{"formula": "Hg3SiS2F6", "sg": "P-3m1", "xc": "DFT-HSE06", "theoretical smallest valence-to-conduction band separation at the same k-point [eV]": 4.80}
{"formula": "BaZnSbF", "sg": "P4/nmm", "xc": "DFT-HSE06", "theoretical energy gap [eV]": 0.18}
{"formula": "RuTe2", "sg": "Pa-3", "xc": "DFT-HSE06", "theoretical energy gap [eV]": 0.74, "experiment": "band gap = 0.39 eV (single crystal, optical absorption)"}
{"formula": "Li3PO2S2", "sg": "P21/c", "xc": "DFT-r2SCAN", "theoretical smallest valence-to-conduction band separation at the same k-point [eV]": 4.30}
{"formula": "ScNbO4", "sg": "C2", "xc": "DFT-r2SCAN", "V/N [Å³ per atom]": 13.2}
{"formula": "OsIrB2", "sg": "P-6m2", "xc": "DFT-r2SCAN", "V/N [Å³ per atom]": 10.5}
{"formula": "orthorhombic NaOH", "xc": "DFT-HSE06", "theoretical energy gap [eV]": 4.70}
{"formula": "HgZrTeO6", "sg": "P312", "case": "temperature: 300", "xc": "Boltzmann equation in PET-OMAD (on a structure that the potential relaxed and DFT didn't)", "thermal-conductivity-weighted median phonon mean free path at 300 K from the BTE with a machine-learning interatomic potential [nm]": 5.9}
{"formula": "La2C2I", "sg": "C2/c", "xc": "DFT-r2SCAN", "ρ_calc [g cm⁻³]": 5.84, "cohesion energy [eV/atom]": 5.74, "N(E_F) [per eV per atom]": 0.407}
{"formula": "TiSnSb", "sg": "Fddd", "xc": "r2SCAN, from the optical spectrum", "intraband plasma frequency [eV]": 3.28}
{"formula": "K2Cd3Br8", "sg": "R-3m", "xc": "r2SCAN+rVV10", "enthalpy of formation [eV/atom]": -1.32}
{"formula": "BaCa(CO3)2", "sg": "R32", "xc": "DFT-r2SCAN", "enthalpy of formation [eV/atom]": -2.42}